Computed values

formula & space group & system & measured & method & remark & result \\
\hline
SiTe & Cmc21 & - & - & hybrid DFT (HSE06) & - & calculated Eg (direct) 1.06 eV \\
RbCaF3 & Pm-3m & - & volume = 17.56 Å³/atom (diffraction) & DFT (r2SCAN) & - & cell volume per atom 17.6 Å3/atom \\
CuNbO3 & C2/m & - & - & DFT (r2SCAN) & - & κL along a at 300 K (BTE, r2SCAN) 1.91 W/(m K); lattice thermal conductivity along the b axis at 300 K (BTE, r2SCAN) 1.41 W/(m K); c-axis phonon thermal conductivity κph at T = 300 K (Boltzmann transport equation, r²SCAN meta-GGA) 1.90 W/(m K); cutoff MFP giving half of the total lattice thermal conductivity at 300 K by the BTE with the r2SCAN meta-GGA 13.6 nm; r2SCAN-BTE orientationally averaged lattice thermal conductivity at 300 K in the isotopically pure limit 1.74 W/(m K); four-phonon contribution to the total scattering rate of heat-carrying phonons at 300 K (BTE, r2SCAN) 19.0 % \\
Cs2HgAsI6 & Fm-3m & - & - & r2SCAN+rVV10, from the Fermi surface & - & mean free-carrier plasma frequency ωpl 2.72 eV \\
V2O5 & P4/n & - & V2O5 (Pmmn): band gap = 2.23 eV & hybrid DFT (HSE06) & - & calculated energy gap 2.56 eV \\
Zr5Rh2In4 & Pbam & - & - & DFT (r2SCAN) & - & ΔHf -0.65 eV/atom \\
ScGa3N4 & Cm & - & - & Boltzmann equation in r2SCAN & - & r2SCAN BTE coherent share of κ_lat at 300 K 0.00 %; ratio of maximum to minimum directional lattice thermal conductivity at 300 K from the Boltzmann transport equation with the r2SCAN functional 1.50; r2SCAN phonon thermal conductivity κph in the direction of poorest heat conduction at 300 K 54.4 W/(m K); average phonon linewidth-to-frequency ratio at 300 K from the Boltzmann transport equation with r2SCAN 0.40 %; average κL at 300 K (BTE, r2SCAN) 65.81 W/(m K) \\
pyrochlore Cd2Nb2O7 & - & (211) face & - & DFT (r2SCAN) & may be polar & surface energy per unit area 1.28 J/m2 \\
O3-NaTiO2 & R-3m & - & - & DFT (r2SCAN) & - & shear modulus 85 GPa; modulus of elasticity 209 GPa \\
ZrSnO4 & P2/c & - & - & DD-r2SCANH with spin-orbit coupling & - & calculated energy gap 6.23 eV \\
LiGaS2 & Pna21 & - & - & DFT (r2SCAN) & - & shear modulus 24 GPa; modulus of elasticity 62 GPa \\
Er3Ag2Ga9 & Immm & - & - & DFT (r2SCAN) & - & ΔHf -0.47 eV/atom \\
tetragonal SrHfO3 & I4/mcm & - & - & TASK & - & calculated TASK lowest direct band gap minus fundamental band gap 0.06 eV \\
Fe3Al & Fm-3m & compare: structure & formation enthalpy = -78 kJ/mol (assessed experimental data) & DFT-PBEsol & - & V0 (PBEsol) 11.34 Å3/atom; PBEsol formation enthalpy ΔHf at 0 K -0.164 eV/atom; largest atomic magnetic moment calculated with the PBEsol functional 2.33 μ_B \\
KDyS2 & R-3m & - & - & DFT (r2SCAN) & - & shear modulus 31 GPa; modulus of elasticity 77 GPa \\
Zn2Ti3O8 & P63mc & - & - & r2SCAN+U & - & lattice thermal conductivity along the a axis at 300 K from the Boltzmann transport equation with r2SCAN+U 4.40 W/(m K); κ_lat,b (300 K, BTE, r²SCAN+U) 4.40 W/(m K); r²SCAN+U Boltzmann transport lattice thermal conductivity κ_lat along [001] at 300 K 3.08 W/(m K); largest principal value of the r2SCAN+U BTE lattice thermal conductivity tensor at 300 K 4.40 W/(m K); phonon mean free path at 50% cumulative lattice thermal conductivity at 300 K (BTE, r2SCAN+U) 22.5 nm; r2SCAN+U BTE mean phonon thermal conductivity at 300 K neglecting phonon-isotope scattering 4.00 W/(m K) \\
RhV2Se4 & C2/m & - & - & DFT (r2SCAN) & - & largest atom-resolved magnetic moment 1.82 μ_B; saturation magnetization 0.00 T; absolute spin polarisation at the Fermi level 0.00 %; FM stabilisation energy against the most favourable competing order -30 meV per magnetic atom \\
Y2SiH & Cmcm & - & - & DFT (r2SCAN) & - & net spin moment 0.19 μB per atom \\
Sc3Mg13 & Amm2 & - & - & DFT (r2SCAN) & - & ρ 2.06 g/cc; energy relative to competing phases 10 meV per atom; cohesive energy (E_coh) 2.16 eV/atom; total DOS at the Fermi energy 0.68 per eV per atom \\
Ca3Ga2Si3O12 garnet & - & - & - & DFT (r2SCAN) & - & ρ 4.14 g/cc; energy relative to competing phases -17 meV per atom; cohesive energy (E_coh) 6.00 eV/atom \\
LuSF & R-3m & - & LuSF (hexagonal β, P63/mmc): density = 6.73 g/cm³ (X-ray density) & hybrid DFT (HSE06) & - & calculated Eg (direct) 4.35 eV; ρ 6.74 g/cc; energy relative to competing phases 22 meV per atom \\
Ba4VN4 & P-1 & - & - & r2SCAN+rVV10 & - & κL along a at 300 K (BTE, r2SCAN) 1.38 W/(m K); lattice thermal conductivity along the b axis at 300 K (BTE, r2SCAN) 1.25 W/(m K); c-axis phonon thermal conductivity κph at T = 300 K (Boltzmann transport equation, r²SCAN meta-GGA) 1.14 W/(m K); cutoff MFP giving half of the total lattice thermal conductivity at 300 K by the BTE with the r2SCAN meta-GGA 13.6 nm; r2SCAN-BTE orientationally averaged lattice thermal conductivity at 300 K in the isotopically pure limit 1.29 W/(m K); four-phonon contribution to the total scattering rate of heat-carrying phonons at 300 K (BTE, r2SCAN) 8.1 % \\
LiB6C & Amm2 & (131) face & - & DFT (r2SCAN) & may be polar & surface energy per unit area 3.13 J/m2 \\
Mo2Ga2C & P63/mmc & - & - & DFT (r2SCAN) & - & ρ 7.89 g/cc; energy relative to competing phases 22 meV per atom; cohesive energy (E_coh) 5.06 eV/atom; total DOS at the Fermi energy 0.35 per eV per atom \\
Pa3Ru9B2 & P-3m1 & - & - & DFT (r2SCAN) & - & shear modulus 104 GPa; modulus of elasticity 274 GPa \\
Cu2GeTe2Se & Cmc21 & (100) surface & - & r2SCAN+rVV10 & - & surface energy per unit area 0.36 J/m2 \\
Zn2GeTe4 & I-42m & - & - & AMSET without the carriers' screening of phonons (r2SCAN's bands fitted to HSE06's, with spin-orbit coupling) & - & AMSET-calculated hole mobility μh at 600 K 44 cm2/V·s; thermoelectric power from AMSET for 10¹⁹ holes/cm³ at 600 K 385 μV/K; AMSET-calculated p-type mobility at 600 K along the axis with the second-highest mobility 43 cm2/V·s; inverse hole lifetime due to polar phonons in the impurity-free crystal at 600 K 62.1 per ps; Fröhlich scattering fraction for holes in the impurity-free crystal at 600 K 88 %; AMSET-predicted p-type electrical conductivity at a carrier density of 10¹⁹ cm⁻³ and T = 600 K 55 S/cm \\
La4ThBi5 & I4/m & - & - & r2SCAN+rVV10 & - & ΔHf -1.21 eV/atom \\
MgNi2Sb & Fm-3m & (110) surface, no spin & - & r2SCAN+rVV10 & - & surface energy per unit area 1.07 J/m2 \\
Ag2ZnSiSe3S & Cm & temperature: 300, mass of: Ag, mass: 63.5 & - & Boltzmann equation in r2SCAN, with Ag's mass set to 63.5 & - & share of κ_lat due to interband phonon tunnelling at 300 K (r2SCAN, Boltzmann equation, mass substitution on one element) 23.06 %; four-phonon contribution to the total scattering rate of heat-carrying phonons at 300 K with one element's mass modified (BTE, r2SCAN) 26.4 %; phonon mean free path at 50% cumulative lattice thermal conductivity at 300 K (BTE, r2SCAN, one element's mass changed) 16.1 nm; κph,a (300 K, r2SCAN BTE, modified mass for one atomic species) 0.90 W/(m K); κL along b at 300 K (r2SCAN, phonon BTE, modified mass for one element) 0.85 W/(m K); r²SCAN Boltzmann transport lattice thermal conductivity κ_lat along c at 300 K with an artificial mass for one element 0.72 W/(m K) \\
Y2AuSn & Amm2 & - & - & r2SCAN+rVV10 & - & shear modulus 43 GPa; modulus of elasticity 110 GPa \\
BaCa2O3 & P-3m1 & - & - & Boltzmann equation in r2SCAN & - & r2SCAN BTE coherent share of κ_lat at 300 K 7.39 %; κph anisotropy (most conductive over least conductive direction) at T = 300 K in r2SCAN 1.32; r2SCAN phonon thermal conductivity κph in the direction of poorest heat conduction at 300 K 3.29 W/(m K); r2SCAN average phonon linewidth-to-frequency ratio at 300 K 3.5 %; average κL at 300 K (BTE, r2SCAN) 3.98 W/(m K) \\